DFT (LDA) gives tin replacing gallium (Sn(Ga)) (5-fold site) in Sr3Mg3Ga8 [C2/m, #12] (site fraction 1/16) an electronic DOS in a window of about ±0.4 eV centered on the Fermi energy of 0.340 states/eV per atom.

SevenNet-0+D3(BJ) (machine-learned potential) gives In2Ga2SSe3 [P3m1, #156] a single-crystal elastic constant C44 of 7.30 GPa and a Poisson's ratio (Hill) of 0.311.

DFT (LDA) predicts that the (110) facet of BaYIn2 [P4/mmm, #123] (11.0-Å-thick slab) has an electronic DOS in a window of about ±0.2 eV centered on the Fermi energy of 0.647 states/eV per atom.

DFT-PBEsol predicts that the (100) facet of Ti5Ge [Cmmm, #65] (5.8-Å-thick slab) has a work function φ of 4.0 eV.

DFT (r2SCAN) predicts that RhPt4 [R-3m, #166] has an electronic DOS in a window of about ±0.4 eV centered on the Fermi energy of 1.498 states/eV per atom.

SOGGA11 gives Y2PdGa2 [C2/m, #12] an electronic DOS in a window of about ±0.4 eV centered on the Fermi energy of 0.669 states/eV per atom.

PET-OMat-S (machine-learned potential) predicts that a neutral magnesium vacancy (V(Mg)) (site 1 of 2) in Mg2Pb2SnS5 [R3m, #160] (30-atom cell, μi = μi(pure element)) has a formation energy E_f of 3.0 eV.

hybrid DFT (HSE06) gives magnesium replacing indium (Mg(In)) in Zr2AgIn [I4/mmm, #139] (site fraction 1/8) an electronic DOS in a window of about ±0.4 eV centered on the Fermi energy of 0.796 states/eV per atom.

SOGGA11 predicts that a neutral germanium vacancy (V(Ge)) (site 3 of 15) in Ge15C [P1, #1] (in the germanium-rich limit, using a cell of 32 atoms) (remark: doubtful: it includes the strain energy of another functional's geometry) has a formation energy E_f of 1.7 eV.

DFT-PBEsol predicts that the (10-10) facet of LaRu2NiGa4 [R-3m, #166] (4.8-Å-thick slab) has a work function φ of 4.2 eV.

hybrid DFT (HSE06) gives the (110) facet of Mn2Fe3Co2 [C2/m, #12] (7.6-Å-thick slab) a calculated band gap of 0.0 eV.

PET-MAD-S 1.6 (machine-learned potential) predicts that the (100) facet of BaAg3Sn [I4mm, #107] (5.0-Å-thick slab) has a surface energy γ of 0.7 J m⁻².

EAM (force field) gives CoNi2CuPt [C2, #5] a bulk modulus K of 189 GPa.

Experimentally, undoped Cu3V2O8 (P-1) has a band gap of 2.18 eV (powder, diffuse reflectance). hybrid DFT (HSE06) predicts that Ru substituting for V in alpha-Cu3V2O8 [P-1] (1 in 4) (remark: doubtful) has a calculated largest gap near EF of 1.264 eV, a calculated E_LUMO − E_HOMO of 1.264 eV, a total spin magnetic moment of the cell of 1 μ_B and a highest spin magnetic moment among all atomic sites of 0.754 μ_B.

hybrid DFT (HSE06) gives the (010) facet of Ti6MoCo5 [Cmmm, #65] (6.3-Å-thick slab) (remark: doubtful: it includes the strain energy of another functional's geometry) a surface energy γ of 2.1 J m⁻².

r2SCAN+SOC predicts that the (010) surface of La6PtSe5 [C2/m] (6.4 Å film) has an E_vac − E_VBM of 2.6 eV.